TaTi3Se8 (space group P-3m1), +3.6% isotropic strain within the (0001) plane | r2SCAN | calculated band gap: 0.00 eV
SnSiO4 (space group Cmmm) | LDA | calculated band gap: 2.36 eV
Hg3P2 (space group Pn-3m) | PBE | calculated band gap: 0.00 eV
BAlAs2 (space group P-4m2) | PBE | calculated band gap: 0.62 eV
GeTiO4 (space group Cmmm), at the lattice parameters of GeSiO4 | PBE | calculated band gap: 1.48 eV
BiSbS3 (space group Immm) | TPSS | calculated band gap: 0.00 eV
ordered Ba0.5Sr0.5TiO3 (space group P4/mmm), +1.2% isotropic strain within the (110) plane | PBEsol | calculated band gap: 1.70 eV; vs experiment: Ba0.5Sr0.5TiO3 (alloy, Pm-3m): band gap = 3.46 eV (film, optical absorption edge)
ordered Sn0.5Ge0.25Si0.25O2 (space group Cmm2) | AM05 | calculated band gap: 0.88 eV
Si2N2O (space group Cmc21), -1% uniaxial strain along [001] | HSE06@PBE | calculated band gap: 6.57 eV
WTe2, nanosheet | PBE | calculated band gap: 1.20 eV
ordered ZnGa0.5In1.5O4 (space group R-3m) | LDA | calculated band gap: 1.31 eV
Mg4SSe2Te (space group Pmm2) | PBE0@PBE | calculated band gap: 3.31 eV
SrMgOTe (space group Cmcm) | revPBE+D3(BJ) | calculated band gap: 1.76 eV
Bi3SbSeTe5 (space group Cm) | r2SCAN+rVV10 | calculated band gap: 0.28 eV
AuIn2Sb2 (space group P-3m1), at 2 GPa | PBEsol | calculated band gap: 0.00 eV
CsRbZrF6 (space group P3m1) | HSE06 | calculated band gap: 9.24 eV
CaAl2Si2-type BaCd2As2 | HSE06@PBE | calculated band gap: 0.70 eV; vs experiment: band gap = 0.73 eV (powder, photoluminescence)
InAl3P2As2 (space group I212121) | HSE06@PBE | calculated band gap: 1.96 eV
ordered ZnSi0.5Ge0.5P2 (space group Pc), +1.2% isotropic strain within the (010) plane | HSE06@PBE | calculated band gap: 1.75 eV
Pb2SnTiO6 (space group I4/m), +2% biaxial strain in the (100) plane | PBEsol | calculated band gap: 1.97 eV
6H-SiC, +3% isotropic strain within the (0001) plane | HSE06@PBE | calculated band gap: 2.77 eV; vs experiment: unstrained SiC (6H, P63mc): band gap = 3.0 eV (indirect)
ordered In0.25Ga0.75Se (space group P3m1) | PBE+D3 | calculated band gap: 0.51 eV
LiInCl4 (space group R-3m) | HSE06@PBE | calculated band gap: 3.29 eV
WAs2O7 (space group P2_1/c), +2.4% isotropic strain within the (010) plane | HSE06@PBE | calculated band gap: 4.16 eV
PbCdI4 (space group P2/m) | PBE0 | calculated band gap: 3.44 eV
ordered W0.5Mo0.5Se2 (space group P-6m2) | GW (G0W0@PBE) | calculated band gap: 1.30 eV; vs experiment: W0.5Mo0.5Se2 (monolayer, P63/mmc): optical gap = 1.57 eV (monolayer, 300 K, photoluminescence)
RuMnGa2 (space group P4/mmm), P = 6 GPa | PBE | calculated band gap: 0.00 eV
KLaNb2O6 (space group P4/mmm), +1% biaxial strain in the (100) plane, other dimensions held | PBE | calculated band gap: 0.00 eV
ordered Hf0.5Zr0.5O2 (space group P2_1/m), uniaxially strained by +1% along [100], zero transverse strain | LDA | calculated band gap: 4.17 eV
PtNiGeSi (space group Pmc2_1), under +0.75% shear between [001] and [100] | PBEsol | calculated band gap: 0.00 eV
NbSiC2 (space group R3m), +6.75% shear strain between [1-100] and [11-20] | PBE | calculated band gap: 0.00 eV
LiBiCl6 (space group R-3), +2% uniaxial strain along [0001] | PBE | calculated band gap: 0.67 eV